{"formula": "cubic AuPdSb", "sg": "#216", "xc": "DFT (r2SCAN)", "remark": "without LO-TO splitting", "top optical phonon [cm-1]": 152}
{"formula": "tetragonal SiGe7", "sg": "#115", "xc": "hybrid DFT (HSE06)", "theoretical band gap [eV]": 0.81}
{"formula": "tetragonal BaCuGe3", "sg": "#107", "xc": "DFT (PBEsol)", "energy of formation [eV/atom]": -0.42}
{"formula": "Ta3W2Mo", "sg": "P2/m", "xc": "PET-OMat-S (machine-learned potential)", "remark": "without LO-TO splitting", "top optical phonon [cm-1]": 214}
{"formula": "cubic KLiO", "sg": "#216", "xc": "DFT (PBEsol)", "remark": "doubtful: the cell is unstable against strain in DFT", "elastic constant C11 [GPa]": 87.15, "elastic constant C12 [GPa]": 21.09, "elastic constant C44 [GPa]": -131.2}
{"formula": "monoclinic Mg2ScPd2", "sg": "#12", "xc": "hybrid DFT (HSE06)", "volume [Å³/atom]": 17.7}
{"formula": "orthorhombic SiSe2", "sg": "#72", "case": "in the SiS2 lattice", "xc": "HSE06+D3", "mean distance to the nearest neighbour [Å]": 2.256, "mean distance from the Se site to its 2 nearest neighbours [Å]": 2.256}
{"formula": "cubic Zr3TaN", "sg": "#221", "xc": "DFT (PBEsol)", "Poisson's ratio (Hill average)": 0.279, "longitudinal speed of sound in a polycrystal [km/s]": 5.653, "transverse speed of sound in a polycrystal [km/s]": 3.132, "elastic Debye temperature [K]": 399.3}
{"formula": "tetragonal PbCl4", "sg": "#121", "xc": "DFT-LDA", "theoretical band gap [eV]": 2.01}
{"formula": "tetragonal ScY3Ag2", "sg": "#123", "xc": "MACE-MPA-0 (machine-learned potential)", "energy of formation [eV/atom]": -0.20}
{"formula": "monoclinic IrPt2Al2", "sg": "#12", "xc": "MACE-MPA-0 (machine-learned potential)", "volume [Å³/atom]": 15.5}
{"formula": "cubic VSi", "sg": "#198", "xc": "vdW-DF3-opt2", "volume [Å³/atom]": 13.2}
{"formula": "tetragonal Ba2GeSiN4", "sg": "#82", "xc": "DFT (PBEsol)", "hole mass (harmonic mean over directions) [m_e]": 1.042, "shear modulus (Hill average) [GPa]": 50.55, "Young's modulus (Hill average) [GPa]": 133.6, "elastic constant C11 [GPa]": 245.0, "elastic constant C12 [GPa]": 75.73}
{"formula": "cubic CrGa4", "sg": "#229", "xc": "DFT (r2SCAN)", "theoretical band gap [eV]": 0.00}
{"formula": "Cu2TeI6", "sg": "R-3", "xc": "rVV10", "energy of formation [eV/atom]": -0.46}
{"formula": "CaF2-type NiSi2", "xc": "rSCAN", "volume [Å³/atom]": 13.0, "measured": "volume = 13.17 Å³/atom (diffraction)"}
{"formula": "CdHg3Se4", "sg": "P-43m", "xc": "OFR2", "volume [Å³/atom]": 28.9}
{"formula": "Al2AsSb", "sg": "P-4m2", "case": "-0.5% uniaxial strain along [110]", "xc": "MS2", "energy relative to the unstrained cell [meV/atom]": 0.142, "uniaxial stress, positive in tension [GPa]": -0.343}
{"formula": "Ta2VCo3", "sg": "R-3m", "xc": "HSE12s", "volume [Å³/atom]": 12.8}
{"formula": "orthorhombic WPt2", "sg": "#71", "case": "at 4 GPa", "xc": "PET-OMAD-S (machine-learned potential)", "volume [Å³/atom]": 14.8}
{"formula": "trigonal Ga2NAs", "sg": "#156", "case": "(0001)-plane biaxial strain: -0.5%", "xc": "DFT (PBEsol)", "resistivity from phonons at 300 K (in the basal plane) [μΩ cm]": 32.93, "resistivity from phonons at 300 K (along c) [μΩ cm]": 59.23, "electron-phonon coupling constant λ": 0.277, "electrons' mean free path at 300 K [nm]": 12.20}
{"formula": "tetragonal CaCuN", "sg": "#131", "xc": "DFT (PBEsol)", "remark": "doubtful: the gap is so narrow that the bands may be inverted", "mean electron mass [m_e]": 0.10}
{"formula": "tetragonal LiSr2AgO4", "sg": "#123", "xc": "rVV10", "energy of formation [eV/atom]": -2.02}
{"formula": "Sc4In3N7", "sg": "R3m", "xc": "DFT (r2SCAN)", "theoretical band gap [eV]": 1.18}